Calculated properties

With DFT (r2SCAN), we obtain for a (100) thin film of MnP (with a thickness of about 10 Å) (remark: doubtful) an E_vac − EF of 4.97 eV.
With DFT (PBE), we obtain for the B_Si defect in alpha-cristobalite SiO2 [P4_12_12] (12.5% B doping) a net spin magnetisation per cell of 1 μ_B and a maximum atom-resolved spin moment of 0.142 μ_B.
Calculations on a (110)-oriented surface of cubic AuPdZn2 [Fm-3m] (6.6 Å thick film) with DFT (LDA) yield a N(E) within ~0.2 eV of EF of 0.356 states/eV per atom.
Calculations on a (11-20)-oriented surface of rhombohedral CdZnNBr [R3m] (5.2 Å thick film) with DFT (PBE) yield a surface energy γ of 0.05 J m-2.
Calculations on the (10-10) surface of ZnGeN2 [R-3m] (4.3 Å film) with DFT (PBEsol) yield an E_vac − EF of 5.18 eV.
Calculations on the Cl_S defect (next to 3 W) in trigonal TaWS2Se2 [P3m1] (substitution level 1/8) with r2SCAN+rVV10 yield a N(E) within ~0.4 eV of EF of 0.367 states/eV per atom.
With DFT (r2SCAN), we obtain for KCuBi2O6 [R32] (remark: doubtful) a N(E) within ~0.4 eV of EF of 0.355 states/eV per atom and a spin polarization ratio near the Fermi energy of -36.34 %.
Calculations on a (001)-oriented surface of monoclinic ordered W0.6Mo0.4Si2 [C2/m] (14.8 Å thick film) with DFT (r2SCAN) yield a N(E) within ~0.2 eV of EF of 0.351 states/eV per atom.
Calculations on InAl3N4 [P3m1] with DFT (PBEsol) yield a calculated widest DOS gap near the Fermi level EF of 1.399 eV and a calculated ε(lowest unoccupied) − ε(highest occupied) of 1.399 eV.
Calculations on the (10-10) surface of hcp Mg [P63/mmc] (22.0 Å film) with EAM (force field) yield a surface energy γ of 0.38 J m-2. As measured, Mg (P63/mmc) has a mean surface energy of 0.79 J/m².
Calculations on the (110) surface of GeBiTe2 [P2/m] (12.3 Å film) with DFT (PBEsol) (remark: doubtful) yield a N(E) within ~0.2 eV of EF of 0.240 states/eV per atom.
Calculations on a (001)-oriented surface of rock-salt HfN [Fm-3m] (9.0 Å thick film) with DFT (PBEsol) yield an avg. NN distance rNN of 2.188 Å, a height difference between the highest and lowest nuclei in the film of 6.865 Å and a shortest interatomic contact of 2.122 Å.
Calculations on CsPbBr2Cl [P4/mmm] with PET-OMAD-S (machine-learned potential) yield a compression modulus of 22 GPa.
With PBE+D3(BJ), we obtain for orthorhombic Sb2Se3 [Pnma] an a of 11.68 Å, a cell length b of 3.988 Å and a length of lattice vector c of 11.34 Å. Measurements on it find a = 11.781, b = 3.977, c = 11.631 Å (powder X-ray diffraction, on the paper's own axes).
With DFT (PBEsol), we obtain for the Cl_O defect in tetragonal BaTi2As2O [P4/mmm] (substitution level 1/4) an a of 4.082 Å, a length of lattice vector c of 7.210 Å, a mean distance between the dopant and its 4 nearest neighbours of 2.357 Å and a lattice volume change on a per-atom basis of 3.398 %.
With LAK, we obtain for tetragonal K2MnV2O7 [P-42_1m] a calculated widest DOS gap near the Fermi level EF of 1.529 eV and a calculated ε(lowest unoccupied) − ε(highest occupied) of 1.529 eV.
With DFT (PBE), we obtain for hexagonal Mn5Si3 [P63/mcm] a N(E) within ~0.4 eV of EF of 0.925 states/eV per atom, a spin polarization ratio near the Fermi energy of -0.11 % and a maximum atom-resolved spin moment of 2.758 μ_B. When Mn5Si3 (P63/mcm) is measured, the ordered moment is 2.3 μB (for Mn, the largest of the sites' moments).
With r2SCAN+D3(BJ), we obtain for orthorhombic ordered ZnS0.75Te0.25 [Amm2] a compression modulus of 72 GPa.
Calculations on the Ga_Sn defect in hexagonal ordered Sn0.5Ge0.5 [P6_3mc] (substitution level 1/18) with DFT (PBEsol) yield a N(E) within ~0.4 eV of EF of 0.113 states/eV per atom.
With LAK, we obtain for the (11-20) surface of Al2AsBi [P3m1] (10.7 Å film) an electron affinity χ of 3.56 eV.
With HSE06@PBE, we obtain for a (110)-oriented surface of tetragonal Ba3ZnP2S [P4/mmm] (9.9 Å thick film) a calculated smallest direct gap of 1.157 eV.
Calculations on hexagonal AlN [P-6m2] with DFT (LDA) yield a calculated bandgap of 1.80 eV. Experiment gives AlN (2H wurtzite, P63mc) a band gap of 6.3 eV (direct).
With MACE-MPA-0 (machine-learned potential), we obtain for rhombohedral ordered InP0.5Sb0.5 [R-3m] a lowest optical-branch frequency at the BZ center (negative for an imaginary mode) of 56.91 1/cm.
Calculations on the (11-20) surface of CuPt-ordered InGaAs2 [R3m] (10.6 Å film) with DFT (r2SCAN) yield an ionization energy of 5.14 eV.
With DFT (PBEsol), we obtain for monoclinic FeRu2Co3Ni6 [Cm] a mass density of 9.886 g cm⁻³, an avg. NN distance rNN of 2.462 Å, an a of 4.337 Å, a cell length b of 7.516 Å, a length of lattice vector c of 8.238 Å and a β angle of the conventional unit cell of 100.1 deg.
Calculations on a (001)-oriented surface of orthorhombic Sc2TaNbO8 [Immm] (3.4 Å thick film) with DFT (PBEsol) yield an electron affinity χ of 4.28 eV.
With DFT (PBEsol), we obtain for the O_N defect (site 1 of 2) in hexagonal Cr2N (substitution level 1/9) a N(E) within ~0.4 eV of EF of 1.060 states/eV per atom.
Calculations on monoclinic Na3Y3Se5S [Cm] with TPSS yield a calculated bandgap of 2.00 eV.
Calculations on tetragonal Ti4CN [I-4m2] with PET-MAD-S 1.6 (machine-learned potential) yield a V/N of 12.9 A^3/atom.
With DFT (PBE), we obtain for monoclinic Ti4C3 [C2/m] (with +3% equibiaxial strain applied parallel to (10-10)) a N(E) within ~0.4 eV of EF of 0.645 states/eV per atom.
Calculations on the v_In⁰ defect (site 1 of 2) in trigonal In2GaSb3 [P3m1] (24-atom simulation cell, with respect to the elemental phases) with DFT (r2SCAN) yield an energy of formation of 2.70 eV.
Calculations on a (001)-oriented surface of tetragonal Nb5Te4 [I4/m] (7.3 Å thick film) with DFT (PBEsol) yield a surface energy γ of 1.25 J m-2.